Computed values

| Formula | Space group | System | Functional | Remark | Result | lab value |
|---|---|---|---|---|---|---|
| C2 Zr7 | P63/mmc | - | r2SCAN | - | volume 19.5 Å³/atom | - |
| Al1 Cu1 Mg1 Te3 | C2221 | - | r²SCAN+rVV10 | - | computed least direct gap 1.83 eV | - |
| Ir1 O6 V2 | P-31m | - | r²SCAN+U | - | largest atomic moment 0.85 μB; magnetisation 0.13 T; size of the spin polarisation at Fermi level 100 % | - |
| O5 Sr3 Ta1 | P63/m | - | r2SCAN | the magnetic order is undecided | net moment 0.04 μB/atom | - |
| manganese sulfide | P4/nmm | - | HSE06 | - | net moment 0.00 μB/atom | - |
| Ni3 Te4 | C2/m | (1 0 1) surface, treated as non-magnetic | r²SCAN+rVV10 | - | surface energy 0.41 J/m2 | - |
| Ac2 Mo2 O7 | I41/a | - | r²SCAN+U | - | density 7.93 g/cm³; energy above competing phases 41 meV/atom | - |
| Mo1 Na1 O6 Si2 | P-1 | - | HSE06 | - | computed least direct gap 3.81 eV | - |
| Ba8Mn3Os4WO24 | R-3m | - | r²SCAN+U | - | energy of formation -2.42 eV/atom | - |
| Ta2WMn5Al | Imma | - | r2SCAN | - | energy of formation -0.10 eV/atom | - |
| BaSO4 | Cmcm | (010) surface | r2SCAN | - | ionization energy 6.99 eV | - |
| Au1 Pd1 | I41/amd | (1 1 1) surface | r2SCAN | - | surface energy 1.42 J/m2 | - |
| Ag2 Ga1 Zr1 | I4/mmm | - | r2SCAN | - | net moment 0.00 μB/atom | - |
| Cu2 O4 Ru1 Zn1 | C2/c | - | r2SCAN | the magnetic order is undecided | net moment 0.00 μB/atom | - |
| B3 Co1 Fe4 | I4/mcm | - | PBEsol | - | energy of formation -0.35 eV/atom | - |
| C1 Mn3 Y1 | Pm-3m | - | r2SCAN | - | energy of formation 0.05 eV/atom | - |
| manganese phosphide | P63/mmc | - | r2SCAN | - | volume 14.6 Å³/atom | MnP (Pnma): volume = 12.34 Å³/atom (diffraction) |
| MnCd | Pm-3m | - | r2SCAN | - | bulk modulus 78 GPa | - |
| Cu6SnO8 | Fm-3m | - | r²SCAN+U | - | energy of formation -0.99 eV/atom | - |
| MgSO3·5H2O | P1 | - | r²SCAN+rVV10 | - | density 1.83 g/cm³; energy above competing phases 44 meV/atom; cohesive energy 3.86 eV/atom | - |
| Ni1 O3 Sr2 | Immm | - | r²SCAN+U | - | net moment 0.00 μB/atom | - |
| Ge1 O7 W2 | P-1 | - | r2SCAN | - | energy of formation -2.07 eV/atom | - |
| Au2 Ru1 Te3 | P-31m | - | r²SCAN+rVV10 | - | volume 22.8 Å³/atom | - |
| Ge3 Ni1 | P-3m1 | - | r2SCAN | - | energy of formation 0.06 eV/atom | - |
| Co1 Pt2 W1 | I4/mmm | - | revTPSS | - | largest atomic moment 1.15 μB; magnetisation 0.00 T; size of the spin polarisation at Fermi level 0.00 %; lead of parallel spins over the best other order -14 meV per magnetic atom | - |
| Cu3 Fe8 O16 Zn1 | P1 | - | r²SCAN+U | - | volume 10.7 Å³/atom | - |
| Au2 Bi1 Si3 | Cmcm | - | r2SCAN | - | density 8.66 g/cm³; energy above competing phases 76 meV/atom; cohesive energy 3.79 eV/atom; states at Fermi level 0.22 per eV per atom | - |
| Cu2 Mo1 O5 | P-1 | - | r²SCAN+U | the magnetic order is undecided | largest atomic moment 0.69 μB; magnetisation 0.24 T; lead of parallel spins over the best other order 0.0 meV per magnetic atom | - |
| NbSiO4 | P1 | - | r²SCAN+rVV10 | - | net moment 0.00 μB/atom | - |
| BaCuO2 | P6/mmm | double counting: following, kelvin: 600 | r²SCAN+DMFT at 600 K, paramagnetic | - | paramagnet's gap by DMFT 0.0 eV; mass enhancement by DMFT 1.19; electronic heat capacity coefficient γ by DMFT, per formula unit 2.2 mJ/(mol K²); paramagnet's largest lasting local moment along one axis by DMFT 0.08 μB; largest instantaneous local moment along one axis by DMFT 0.66 μB | - |
| Ag1 Sb2 Ta1 Te6 | P1 | - | r²SCAN+rVV10 | - | net moment 0.00 μB/atom | - |
| Hg1201 | P4/mmm | - | r2SCAN | - | density 6.88 g/cm³; energy above competing phases -6 meV/atom; cohesive energy 4.30 eV/atom | - |